DFT results

Within r2SCAN+D3(BJ), C6H12N3OP (space group R3m) is found to have a computed lowest direct band-gap energy E_dir of 4.576 eV.

Co4P4Se3S (space group R3) (lattice fixed to that of Rh4P4Se3S) was studied in HSE, where its computed lowest direct band-gap energy E_dir equals 2.014 eV and its reciprocal of the direction-averaged inverse hole effective mass equals 0.336 m_0.

Sc3SbIn2F14 (space group Imm2) (at 10 GPa) was studied in r²SCAN, where its computed lowest direct band-gap energy E_dir equals 3.891 eV.

Within HSE, Al5InB2N8 (space group P3m1) is found to have a computed lowest direct band-gap energy E_dir of 2.197 eV.

POBr3 (space group Pmn2_1) (lattice fixed to that of POCl3) was studied in HSE06+D3, where its computed lowest direct band-gap energy E_dir equals 4.636 eV and its reciprocal of the direction-averaged inverse hole effective mass equals 1.433 m_0.

ordered GaI0.5Br0.5 (space group C2/m) ((001) biaxial strain, ε = -0.8%) was studied in HSE06+D3, where its computed lowest direct band-gap energy E_dir equals 1.394 eV, its strain energy Es equals 0.954 meV/atom and its mean in-plane normal stress in the tension-positive convention equals -0.434 GPa.

Al4PAsBiSb (space group Pm) was studied in r2SCAN0, where its computed lowest direct band-gap energy E_dir equals 1.592 eV.

Within MS2, Ga2In3P2As3 (space group Imm2) is found to have a computed lowest direct band-gap energy E_dir of 0.521 eV.

Cd2ZnS2Te (space group P3m1) (+1.5% uniaxial strain along [1-100], other dimensions held) was studied in HSE, where its computed lowest direct band-gap energy E_dir equals 0.531 eV.

When GaS (3-layer polytype, R-3m) is measured, the band gap is 2.55 eV (film, room-temperature photoluminescence). the gallium sulfide GaS (space group R-3m) was studied in GGA-PBEsol, where its computed lowest direct band-gap energy E_dir equals 1.552 eV.

In experiments on BaSe (phase not stated), the smallest direct gap is 3.66 eV (2 K, at X). the barium selenide BaSe (space group P6_3/mmc) was studied in GW (G0W0@HSE06), where its computed lowest direct band-gap energy E_dir equals 3.456 eV.

Within r2SCANh, BiLuC3N6 (space group R3) is found to have a computed lowest direct band-gap energy E_dir of 4.002 eV.

Within HLE17, the magnesium lead selenide MgPb5Se6 (space group R32) is found to have a computed lowest direct band-gap energy E_dir of 1.896 eV.

MgZn3W4Se16 (space group C2) was studied in TASK, where its computed lowest direct band-gap energy E_dir equals 0.457 eV.

Within GGA-PBEsol, Ga2MgSe2S2 (space group C2) (lattice fixed to that of MgAl2Se2S2) is found to have a computed lowest direct band-gap energy E_dir of 1.562 eV.

Li4HF3 (space group Pm-3m) (+0.75% uniaxial strain along [111]) was studied in TPSSh, where its computed lowest direct band-gap energy E_dir equals 8.298 eV.

Experiment gives Mg2GeO4 (spinel, Fd-3m) an optical gap of 5.1 eV (film, spectroscopic ellipsometry). Mg2GeO4 (space group Fd-3m) (lattice fixed to that of Mg2SiO4) was studied in TPSS, where its computed lowest direct band-gap energy E_dir equals 3.842 eV.

SbNO2F6 (space group Cmmm) was studied in r2SCAN50, where its computed lowest direct band-gap energy E_dir equals 10.30 eV.

C15H15N3O2 (space group P-1) (at 1 GPa) was studied in HSE06+D3(BJ), where its computed lowest direct band-gap energy E_dir equals 2.038 eV and its reciprocal of the direction-averaged inverse hole effective mass equals 2.231 m_0.

Cd4Mg2Se2S3Te (space group Cm) (+3.6% shear, axes [100] and [010]) was studied in HSE, where its computed lowest direct band-gap energy E_dir equals 1.803 eV, its strain energy Es equals 2.208 meV/atom and its shear stress component equals 0.722 GPa.

Within HSE06@PBE, Mo2W2SSe7 (space group P3m1) ((0001) biaxial strain, ε = +1%) is found to have a computed lowest direct band-gap energy E_dir of 1.082 eV.

the yttrium indium tantalum oxide YInTa2O8 (space group P2) was studied in HSE, where its computed lowest direct band-gap energy E_dir equals 5.274 eV and its median optical transition energy equals 10.07 eV.

As measured, unstrained Y2O3 (Ia-3) has a band gap of 5.6 eV (approximate). Within r²SCAN, A-type Y2O3 (-1.2% [1-100] uniaxial strain) is found to have a computed lowest direct band-gap energy E_dir of 5.161 eV.

Within HSE, the potassium yttrium bismuth sulfide K2YBiS4 (space group P2/m) is found to have a computed lowest direct band-gap energy E_dir of 2.993 eV.